copper nitride Cu$_3$N (space group Pm-3m), +3% uniaxial strain parallel to [111] by DFT (PBEsol) (remark: without LO-TO splitting) → ω$_{max}$(Γ) 685 cm-1; vs lab value: Cu3N (cubic anti-ReO3, Pm-3m): highest zone-centre phonon 629.1 cm⁻¹ (film, FTIR reflectivity and transmissivity)
Ga$_4$NSb$_2$As (space group I-42m) by PET-OMat-S (machine-learned potential) → mean atomic volume 22.8 Å³ per atom
La2Cr2O3S2 (space group I4/mmm) by r2SCAN+rVV10 (remark: not the ground state) → density of states N(E) averaged over approximately E$_F$ ± 0.2 eV 0.258 states/eV per atom, spin polarization near the Fermi level 98.30 %, maximum spin magnetic moment on a single atom 3.252 μB
Ti$_3$S$_2$Se$_3$Te (space group P3m1), under +5.4% shear between [11-20] and [1-100] by rVV10 → density of states N(E) averaged over approximately E$_F$ ± 0.2 eV 0.393 states/eV per atom, strain-induced change in total energy 7.950 meV/atom, shear stress σ$_s$ 2.056 GPa
NbAs (space group R3m), on the lattice of ZrAs by r2SCAN meta-GGA → in-plane ρ$_0$ × λ (⊥ c) 11.84 10⁻¹⁶ Ω m², product of resistivity and electron mean free path along the c direction 10.53 10⁻¹⁶ Ω m²
intermetallic Pt$_7$Al (space group Fm-3m) by DFT (PBEsol) → formation energy -0.35 eV atom⁻¹
cobalt manganese boride CoMn$_3$B$_2$ (space group Fmm2), constrained to the PdMn$_3$B$_2$ lattice by HSE06 hybrid DFT → calculated bandgap 0.00 eV
ordered AgTe$_{0.25}$S$_{1.75}$ (space group P1), ε$_{biax}$ = +2.4% in the (001) plane by r2SCAN meta-GGA → strain-induced change in total energy 4.418 meV/atom, average in-plane stress (σ$_{xx}$ + σ$_{yy}$)/2 (tensile > 0) 1.054 GPa
GeSbSe3 (space group R-3), +1% uniaxial strain along [1-100], other dimensions held by PET-OMat-S+D3(BJ) (machine-learned potential) → lowest optical phonon frequency at Γ (imaginary shown as negative) 34.93 cm-1
WTiRu2C4 (space group Pmm2) by HSE06 hybrid DFT (remark: doubtful: it includes the strain energy of another functional's geometry) → formation energy 0.05 eV atom⁻¹
gold copper gallium oxide AuCuGa$_2$O$_4$ (space group P-6m2) by r2SCAN meta-GGA → lowest optical phonon frequency at Γ (imaginary shown as negative) 50.37 cm-1, orientation-averaged phonon thermal conductivity at 300 K 20.08 W/m·K, basal-plane (⊥ c) lattice thermal conductivity at T = 300 K 19.06 W/m·K, lattice thermal conductivity in the c direction at 300 K 22.12 W/m·K, isotropic average of the lattice thermal conductivity tensor at 300 K in the absence of isotopic disorder 20.34 W/m·K
nickel copper nitride Ni$_3$CuN (space group Pm-3m) by SOGGA11 → formation energy -0.07 eV atom⁻¹